First-principles data

ScRuGa (P-62m, hexagonal), neutral Sc monovacancy, 27-atom host supercell by rev-vdW-DF2 => DOS near EF (about ±0.4 eV) 0.586 states/eV per atom
LaRuRhAs2 (I-4m2), neutral La vacancy, 25-atom cell by r2SCAN => DOS near EF (about ±0.4 eV) 0.483 states/eV per atom
CaV2O4 (Cmcm, orthorhombic) by r2SCAN => DOS near EF (about ±0.4 eV) 0.400 states/eV per atom, spin polarization P close to the Fermi level 99.30 %, maximum local spin moment 1.608 μ_B [observed: CaV2O4 (monoclinic distorted CaFe2O4-type, P21/c): ordered moment 0.97 μB (single crystal, for V, 6 K, single-crystal neutron diffraction)]
Ti2VMoC4 (R3m), Nb substituting for Ti (site 1 of 2), 1 in 8 by HSE06 (remark: doubtful: the cell isn't fully relaxed) => DOS near EF (about ±0.4 eV) 0.213 states/eV per atom